| crystal | space group | system | theory | remark | highest-frequency Γ mode without LO–TO splitting [cm-1] | lab value |
|---|---|---|---|---|---|---|
| hexagonal Mg₃BAsO₃ | P6₃/mmc, #194 | - | DFT (PBEsol) | without LO-TO splitting | 1362 | - |
| hexagonal PtZn₃ | P6̄m2, #187 | - | optB88-vdW | without LO-TO splitting | 208 | - |
| monoclinic Fr₂K₃Cl₅ | C2/m, #12 | - | DFT (PBEsol) | without LO-TO splitting | 185 | - |
| TaVSi2Sb2 | P4mm | - | r2SCAN meta-GGA | without LO-TO splitting | 386 | - |
| Ba2InO3F | P4/nmm | - | DFT (PBEsol) | without LO-TO splitting | 579 | - |
| ScZrW4 | F-43m | -0.75% biaxial strain in the (111) plane | PET-OMAD-S (machine-learned potential) | without LO-TO splitting | 267 | - |
| trigonal InGa₃P₃Sb | P3m1, #156 | biaxially strained by -1.6% in the (112̄0) plane | PET-OMat-S (machine-learned potential) | without LO-TO splitting | 359 | - |
| orthorhombic RbAgH₂Cl₄ | I222, #23 | - | r2SCAN meta-GGA | doubtful: two programs disagree under PBEsol; without LO-TO splitting | 838 | - |
| Ta2W2S7Se | P3m1 | - | rVV10 | without LO-TO splitting | 398 | - |
| orthorhombic Ti₃Mo₂Zn | Cmmm, #65 | - | DFT (PBEsol) | without LO-TO splitting | 273 | - |
| trigonal Zr₃S₂Se₄ | P3m1, #156 | at the lattice parameters of Ti₃S₂Se₄ | r2SCAN+D3(BJ) | without LO-TO splitting | 373 | - |
| ScSnTe3 | P-31m | - | rVV10 | without LO-TO splitting | 214 | - |
| tetragonal PbTe₂ | I4/mcm, #140 | [110]–[001] shear strain: +2.25% | DFT-LDA | without LO-TO splitting | 165 | - |
| BaSe3 | P-421m | +3.6% uniaxial strain along [100] | r2SCAN meta-GGA | without LO-TO splitting | 253 | - |
| ZnCdAl2I8 | P1 | - | SevenNet-l3i5+D3(BJ) (machine-learned potential) | without LO-TO splitting | 365 | - |
| trigonal SrGeTeO₆ | P312, #149 | - | r2SCAN+D3(BJ)-ATM | without LO-TO splitting | 719 | - |
| tetragonal MgHfN₂ | I4₁/amd, #141 | - | WC | without LO-TO splitting | 570 | - |
| triclinic InBiTa₂O₈ | P1̄, #2 | biaxially strained by +0.8% in the (001) plane | DFT (PBEsol) | without LO-TO splitting | 858 | - |
| monoclinic Li₂GaAlSe₂S₂ | C2, #5 | at the lattice parameters of Li₂InAlSe₂S₂ | HSE06 hybrid DFT | without LO-TO splitting | 413 | - |
| tetragonal NiCu₂ | I4/mmm, #139 | at the lattice parameters of NiAu₂ | PET-OMat-S (machine-learned potential) | without LO-TO splitting | 141 | - |
| tetragonal TiPdPtAu | I4̄m2, #119 | - | SevenNet-0 (machine-learned potential) | without LO-TO splitting | 157 | - |
| monoclinic MgCd₂BiClI₂ | Pm, #6 | - | DFT (PBEsol) | without LO-TO splitting | 264 | - |
| tetragonal BeSe | P4/nmm, #129 | uniaxial strain ∥ [100]: +1%, transverse dimensions constant | rVV10 | without LO-TO splitting | 586 | BeSe (F-43m): highest zone-centre phonon 501 cm⁻¹ (film, Raman scattering) |
| CuAu-ordered CuInS₂ | - | biaxially strained by +1% in the (100) plane | r2SCAN meta-GGA | without LO-TO splitting | 301 | unstrained CuInS2 (I-42d): highest zone-centre phonon 328 cm⁻¹ (infrared spectroscopy) |